Calculated properties

Q: What does r2SCANh give for Cu2NdO4 [C2/c, #15] (remark: 4f moments left out)?
A: The net magnetic moment is 0.00 μB per atom.

Q: What does DFT-HSE06 give for SbO2F [P21/c, #14]?
A: The calculated least direct gap is 3.22 eV.

Q: What does r2SCAN+U give for VAs2O6 [P21, #4]?
A: The largest atomic moment is 1.49 μB, the magnetisation is 0.00 T and the lead of parallel spins over the best other order is -22 meV per magnetic atom.

Q: What does DFT-r2SCAN give for the (10-11) surface of HfCrAs [P-62m]?
A: The work function is 4.06 eV.

Task: estimate the DFT-r2SCAN result for SrTi2H6 [Cmcm].
Answer: formation energy -0.31 eV per atom

In the lab, CaCO3 (R-3c) shows an electronic permittivity of 2.17 (along c, infrared reflectance).
Q: What does DFT-r2SCAN give for CaCO3 (calcium carbonate) [P63/mmc, #194]?
A: The electronic permittivity by r2SCAN is 2.37.

Task: estimate the DFT-r2SCAN result for a RuCo3Mn3Hf(02-21) slab [R-3m, #166].
Answer: surface energy 2.24 J/m²

Q: What does DFT-r2SCAN give for Sn4CrTi2 [C2/m, #12]?
A: The formation energy is -0.10 eV per atom.

Q: What does DFT-r2SCAN give for ReMn3N4 [P-43m, #215] (remark: the magnetic order is undecided)?
A: The net magnetic moment is 0.00 μB per atom.

Q: What does DFT-r2SCAN give for CaMgFeTe3 [Pmc21]?
A: The net magnetic moment is 0.00 μB per atom.

Task: estimate the DFT-r2SCAN result for Mg3SeO6 [R-3, #148].
Answer: volume 10.2 Å³ per atom

Q: What does DFT-r2SCAN give for the (0001) surface of Ba2MgC6O6N6 [R-3]?
A: The ionization potential is 5.34 eV.

Task: estimate the r2SCAN+U result for Ti2RuO5 [Pmmm].
Answer: density 4.14 g/cm³, energy above competing phases 275 meV/atom and states at Fermi level 0.19 per eV per atom

Q: What does DFT-r2SCAN give for MnRuO4 [I41md]?
A: The formation energy is -1.60 eV per atom.

Task: estimate the r2SCAN+rVV10 result for Ge2Te3 [P-31m].
Answer: net magnetic moment 0.00 μB per atom

Task: estimate the DFT-r2SCAN result for WNiCu2 [P4/nmm].
Answer: volume 12.3 Å³ per atom

Q: What does DFT-r2SCAN give for Si3BN5 [R-3, #148]?
A: The formation energy is -1.26 eV per atom.

Q: What does r2SCAN+rVV10 give for Be2Zn2MgTe5 [P-3m1, #164]?
A: The net magnetic moment is 0.00 μB per atom.

Task: estimate the DFT-r2SCAN result for Al15FeC12 [R3m, #160].
Answer: largest atomic moment 3.28 μB, magnetisation 0.00 T and lead of parallel spins over the best other order -70 meV per magnetic atom

Q: What does r2SCANh give for thiogallate-type cadmium thioaluminate?
A: The net magnetic moment is 0.00 μB per atom.

Experimentally, Al2S3 (P61) has a formation enthalpy of -172.9 kcal/mol, or -1.5 eV/atom (298 K, combustion microbomb calorimetry).
Task: estimate the r2SCAN+rVV10 result for Al2S3 (aluminium sulfide) [R3m, #160].
Answer: formation energy -1.24 eV per atom

Q: What does DFT-r2SCAN give for Bi4Sn3Ba3 [I-43d, #220]?
A: The net magnetic moment is 0.00 μB per atom.

Q: What does r2SCAN+U give for NiVO5As [Pnma, #62]?
A: The formation energy is -1.75 eV per atom.

Q: What does r2SCAN+U+rVV10 give for CaInO(AsO4) [P21/c]?
A: The volume is 12.7 Å³ per atom.